Simulation summary

According to GGA-PBE, a neutral Bi vacancy in Li5Bi (R32) (24-atom cell) has a density of electronic states g(E) within roughly 0.4 eV on either side of the Fermi level of 0.423 states/eV per atom.

According to r²SCAN, the (001) surface of CrSi (P213) (9.1 Å film) (remark: doubtful) has a density of electronic states g(E) within roughly 0.2 eV on either side of the Fermi level of 0.930 states/eV per atom.

Experiment gives bulk MgSb2O6 (P42/mnm) an optical gap of 4.05 eV (the middle of three measurements from 3.86 to 4.3 eV, at an unstated temperature). At the PBE0@PBE level, trirutile MgSb2O6(100) surface (9.5 Å slab) shows a computed direct gap Eg,dir of 4.230 eV.

At the GGA-PBE level, MoWC(11-20) surface (P3m1) (4.6 Å slab) shows a density of electronic states g(E) within roughly 0.2 eV on either side of the Fermi level of 0.883 states/eV per atom.

According to LDA, the point defect Cu_{Zn} (site 3 of 3) in Zn3Mg2O5 (Cm) (1-in-9 replacement) has a unit-cell edge length a of 10.55 Å, a b-axis lattice constant of 3.200 Å, a c-axis lattice parameter of 7.804 Å, a mean distance between the dopant and its 4 nearest neighbours of 1.957 Å and a volume change per atom of -0.193 %.

At the GGA-PBEsol level, Zn3CdS3O (Amm2) (remark: doubtful: the gap is so narrow that the bands may be inverted) shows an electron effective mass of 0.12 mₑ.

In experiments on CeO2 (Fm-3m), the volume is 13.19 Å³/atom (295 K, diffraction). At the GGA-PBE level, ceria (CeO2) (Fm-3m) shows a V/N of 13.6 Å³/atom.

According to GGA-PBE, Hg substituting for In in LiInO2 (I41/amd) (1 in 8) (remark: doubtful: the moment doesn't fit the electron count, so bands are partly filled on this k-mesh) has a net magnetic moment of the simulation cell (spin only) of 0.775 μ_B and a largest single-site spin moment (m_max) of 0.126 μ_B.

At the r²SCAN level, the point defect V_{Te}⁰ (site 3 of 6) in a sheet of Mo4SSeTe6 (periodic cell with 24 atoms) (remark: doubtful) shows a work function of 4.89 eV.

At the PBE0@PBE level, ZnHg2Te3 (C2) shows a computed largest energy gap near the Fermi level of 1.802 eV and a computed energy gap between occupied and unoccupied states of 1.802 eV.

At the HSE06@PBE level, Ca3S2Se(11-20) surface (P-6m2) (10.0 Å slab) shows an electron affinity of 2.06 eV.

At the GGA-PBE level, MoWGe2Si2(110) surface (P4mm) (9.3 Å slab) (remark: doubtful) shows a density of electronic states g(E) within roughly 0.2 eV on either side of the Fermi level of 0.561 states/eV per atom.